Calculated properties

r2SCAN+D4 run on CeN (Fm-3m) finished: a = 5.063 Å; vs experiment: a = 5.02 Å (NaCl type)
HSE06+D3 run on 1T-PtS2 (P-3m1) finished: a = 3.531 Å, lattice parameter c = 4.738 Å; vs experiment: a = 3.543, c = 5.039 Å (Cd(OH)2 type, 293 K, X-ray powder diffraction)
GGA-PBEsol run on cubic calcium zirconium trioxide (Pm-3m) finished: a = 4.098 Å; vs experiment: a = 4.02 Å (diffraction)
revPBE run on Ni2Mo3O8 (P63mc) finished: a = 5.801 Å, lattice parameter c = 10.076 Å; vs experiment: a = 5.747, c = 9.863 Å (15 K, neutron powder diffraction)
HSE06 hybrid DFT run on NbFeSb (niobium iron antimonide) (F-43m) finished: a = 5.880 Å; vs experiment: a = 5.95 Å (half-Heusler)
r2SCAN+D4 run on Heusler Rh2CuSn (Fm-3m) finished: a = 6.132 Å; vs experiment: a = 6.146 Å (L21 Heusler, powder, 298 K)
revPBE+D3 run on Tl4Nb2S11 (P-1) (remark: D3 may have made this false; it relaxed far from the starting structure) finished: a = 8.550 Å, cell length b = 8.727 Å, lattice parameter c = 13.554 Å, unit cell angle ∠(b, c) = 69.77 degrees, unit cell parameter beta = 87.26 degrees, angle between the a and b axes = 85.18 degrees
optB86b-vdW run on M'-yttrium orthotantalate (P2/c) finished: a = 5.123 Å, cell length b = 5.449 Å, lattice parameter c = 5.314 Å, unit cell parameter beta = 96.59 degrees; vs experiment: a = 5.108 Å (powder XRD, on the paper's own axes)
r2SCANh run on (NH4)6Sb4(SO4)3F12 (P3) finished: a = 16.994 Å, lattice parameter c = 7.497 Å; vs experiment: a = 17.104, c = 7.543 Å (trigonal, single crystal, 298 K, X-ray diffraction)
rev-vdW-DF2 run on LiZnP (lithium zinc phosphide) (F-43m) finished: a = 5.722 Å; vs experiment: a = 5.755 Å (MgAgAs type)
DFT-LDA run on B2 YMg finished: a = 3.705 Å; vs experiment: a = 3.8 Å (cubic, phase in as-cast multiphase Mg-Ca-Mn-Zr-Y alloy, XRD)
GGA-PBEsol run on Tl3VS4 (thallium vanadium sulfide) (I-43m) finished: a = 7.441 Å; vs experiment: a = 7.497 Å (cubic)